Simulation summary

| Formula | Space group | System | Method | Remark | Result | experiment |
|---|---|---|---|---|---|---|
| monoclinic BaCaZn | C2/m | (010) facet, 6.7 Å slab | LDA | - | calculated band-gap energy 0.00 eV | - |
| trigonal TaWSSe3 | P-3m1 | - | r2SCAN+D3(BJ) | - | cell parameter a 3.339 Å; cell parameter along the c axis 25.69 Å | - |
| tetragonal TiSiO4 | P-421m | - | HSE12 | - | calculated min. direct gap 3.944 eV | - |
| SnO | Pca21 | sheet, 2 layers | vdW-DF | - | cleavage energy 0.25 J m⁻² | - |
| MnRhAs | P63mc | (11-20) surface, 4.0 Å film | r2SCAN | - | DOS within ~0.2 eV of EF 0.676 states/eV per atom; spin polarization near EF -7.87 %; largest single-site spin moment (m_max) 4.112 Bohr magnetons | - |
| hexagonal Ti2Nb3CN4 | P-6m2 | neutral N_C center, 40-atom cell, chemical potentials of the pure elements | HSE06 | doubtful: it includes the strain energy of another functional's geometry | ΔEf -2.38 eV | - |
| orthorhombic Ni4Pd3Al | Fmmm | - | HSEsol | - | calculated band-gap energy 0.00 eV | - |
| monoclinic HfZrV2S8 | C2/m | - | HSE06+D3(BJ) | - | largest single-site spin moment (m_max) 1.073 Bohr magnetons | - |
| monoclinic KNaZnSe2 | C2/c | (001) facet, 5.4 Å slab | r2SCAN+D3(BJ) | - | conduction band minimum below the vacuum level 2.25 eV | - |
| hexagonal ScAu5 | P-62m | (10-10) facet, 4.3 Å slab | PBEsol | doubtful | DOS within ~0.2 eV of EF 0.611 states/eV per atom | - |
| orthorhombic Sc2WBiO8 | Cmmm | (010) facet, 10.3 Å slab | HSE06 | doubtful: it includes the strain energy of another functional's geometry | surface energy σ 0.55 J m⁻² | - |
| Mg2Cd3ZnSe6 | Cm | neutral Mg vacancy (site 2 of 2), 36-atom cell, from the pure elements | SCAN+rVV10 | doubtful: it includes the strain energy of another functional's geometry | ΔEf 5.34 eV | - |
| monoclinic BiSeI | P21/m | atomically thin sheet, 2 ML | LAK | - | calculated min. direct gap 2.326 eV | BiSeI (Pnma): smallest direct gap 1.39 eV (film, room-temperature photoluminescence peak) |
| Sr6PtBi2 | P-62m | Hf substituting for Sr (11-fold site), 1 in 18 | r2SCAN | - | cell parameter a 8.871 Å; cell parameter along the c axis 4.765 Å; ⟨d⟩ from the doped site to its 11 NNs 3.583 Å; volumetric strain based on volume per atom -1.436 % | - |
| tetragonal Y2AgCu4Ga3 | P-4m2 | - | r2SCAN | - | cell parameter a 4.108 Å; cell parameter along the c axis 10.21 Å | - |
| rock-salt SnSe | Fm-3m | Co substituting for Sn, 1 in 16 | r2SCAN+rVV10 | doubtful: the moment doesn't fit the electron count, so bands are partly filled on this k-mesh | calculated energy gap between occupied and unoccupied states 0.000 eV | - |